First-principles data

DFT-PBE gives BiSbN₂Cl₂ [Cmmm] a cell volume per atom of 20 Å³ per atom.
DFT-PBEsol predicts that cubic BaSnO₃ (initial space group: Pm-3m) has a cell volume per atom of 14 Å³ per atom. Measurements on it find a volume of 13.87 Å³/atom (diffraction).